Simulation summary

Within DD-r2SCANH with spin-orbit coupling, NaYS2 (space group R-3m) is found to have a calculated band gap E_g of 3.94 eV. In experiments on NaYS2 (R-3m), the band gap is 4.01 eV (doped, band edge in photoluminescence excitation). Ti6VIr5 (space group Cmmm) was studied in r2SCAN meta-GGA, where its calculated band gap E_g equals 0.00 eV. Within HSE06 hybrid DFT, Cd2MnTe3 (space group Imm2) is found to have a calculated band gap E_g of 2.08 eV. Within HSE06 hybrid DFT, CsDyO2 (space group P63/mmc) (remark: 4f levels left out) is found to have a calculated band gap E_g of 4.18 eV. bismuthinite (Bi2S3) was studied in HSE06 hybrid DFT, where its calculated band gap E_g equals 1.98 eV. Experiment gives it a band gap of 1.3 eV (298 K). SrBi2O6 (strontium bismuth oxide) (space group P-31m, No. 162) was studied in HSEsol, where its calculated band gap E_g equals 3.00 eV. Experimentally, SrBi2O6 (P-31m) has an optical gap of 2.0 eV (diffuse reflectance). Sb3O7F (space group Cmmm, No. 65) was studied in r2SCAN+rVV10, where its calculated band gap E_g equals 0.16 eV. MgBeSi2Sb4 (space group I-4, No. 82) was studied in HSE06 hybrid DFT, where its calculated band gap E_g equals 1.16 eV. Within HSE06 hybrid DFT, ferroelectric orthorhombic HfO2 is found to have a calculated band gap E_g of 6.10 eV. In experiments on HfO2 (phase not stated), the band gap is 5.65 eV (300 K). Within HSE06 hybrid DFT, TiNb3O6 (titanium niobium oxide) (space group R-3, No. 148) is found to have a calculated band gap E_g of 1.36 eV. Within DD-r2SCANH with spin-orbit coupling, CaZn2O3 (space group Cmc21) is found to have a calculated band gap E_g of 4.63 eV. CsAsF4 (space group P2_1, No. 4) was studied in r2SCAN meta-GGA, where its calculated band gap E_g equals 5.23 eV.